We ran r²SCAN on Ho2Be2SiO7 in P-421m and found that its V/N is 10 A^3/atom. Experiment gives it a volume of 10.52 Å³/atom (diffraction).

We ran r2SCAN+U+rVV10 on MoCl3 in P-31c and found that its V/N is 24 A^3/atom. In the lab, MoCl3 (C2/c) shows a volume of 22.32 Å³/atom (diffraction).

When CeVO3 in P2_1/c is calculated with r2SCAN+U, the V/N is 12 A^3/atom. As measured, CeVO3 (Pm-3m) has a volume of 11.86 Å³/atom (diffraction).

When HfTe4 in P4/mcc is calculated with r2SCAN+rVV10, the V/N is 31 A^3/atom.

We ran r2SCAN+rVV10 on LaAuS2 in Pnnm and found that its V/N is 25 A^3/atom.

We ran r2SCAN+rVV10 on VS2 in Fmm2 and found that its V/N is 18 A^3/atom.

We ran r²SCAN on Ba2Mg2B2TeO10 in Cmce and found that its V/N is 12 A^3/atom.

We ran r²SCAN on ZnBeSe2 in Pna2_1 and found that its V/N is 20 A^3/atom.

We ran r²SCAN on CdAl4As4S in R3m and found that its V/N is 23 A^3/atom.

When LiMnVF6 in P42nm is calculated with r2SCAN+U, the V/N is 12 A^3/atom. When it is measured, the volume is 11.72 Å³/atom (293 K, diffraction).

We ran r2SCAN+rVV10 on In2Te2S in C2/m and found that its V/N is 35 A^3/atom.

When RbLuS2 in R-3m is calculated with r2SCAN+rVV10, the V/N is 26 A^3/atom. As measured, RbLuS2 (R-3m) has a volume of 26.25 Å³/atom (293 K, diffraction).

We ran r²SCAN on Ba2In2O5 in C2/c and found that its V/N is 17 A^3/atom. Experimentally, Ba2In2O5 (Ima2) has a volume of 16.97 Å³/atom (diffraction).

We ran r2SCAN+U on CuCrF5 in C2/c and found that its V/N is 12 A^3/atom.

We ran r²SCAN on Sr2NdBiO6 in P21/c and found that its V/N is 16 A^3/atom. Experimentally, Sr2NdBiO6 (P21/c) has a volume of 15.40 Å³/atom (diffraction).

We ran r²SCAN on CrVO4-type TlPO4 and found that its V/N is 13 A^3/atom. Measurements on it find a volume of 12.73 Å³/atom (diffraction).

When BaInGaF6 in P3m1 is calculated with r²SCAN, the V/N is 15 A^3/atom.

When Cu2SnO3 in Imm2 is calculated with r²SCAN, the V/N is 13 A^3/atom.

When marinite Li2Fe(SO4)2 is calculated with r2SCAN+U, the V/N is 12 A^3/atom.

We ran r²SCAN on ScOF in P21/c and found that its V/N is 12 A^3/atom. Experiment gives it a volume of 11.46 Å³/atom (diffraction).

We ran r²SCAN on Sm2SnS5 in Pbam and found that its V/N is 22 A^3/atom.

We ran r2SCAN+U+rVV10 on KMnBr3 in Pnma and found that its V/N is 28 A^3/atom.

We ran r²SCAN on Sr3AgSbO6 in R-3c and found that its V/N is 15 A^3/atom.

When Ba2Sb2O2Se3 in C2/m is calculated with r2SCAN+rVV10, the V/N is 26 A^3/atom.

We ran r2SCAN+rVV10 on CeBiOS2 in P4/nmm and found that its V/N is 22 A^3/atom.

When AgCr3O8 in C2/m is calculated with r2SCAN+U, the V/N is 13 A^3/atom.

We ran r2SCAN+U on Na3TiCl6 in P2_1/c and found that its V/N is 23 A^3/atom.

We ran r2SCAN+rVV10 on In3AsP2 in Cc and found that its V/N is 26 A^3/atom.

We ran r2SCAN+U on CoGa(BO3)2 in R-3 and found that its V/N is 8 A^3/atom.

We ran r²SCAN on KBS2 in R-3c and found that its V/N is 25 A^3/atom. In experiments on it, the volume is 24.41 Å³/atom (diffraction).

When Ba4SbPO in I4mm is calculated with r2SCAN+rVV10, the V/N is 34 A^3/atom.

We ran r²SCAN on Na2C3O2 in C2/c and found that its V/N is 13 A^3/atom. When it is measured, the volume is 13.64 Å³/atom (293 K, diffraction).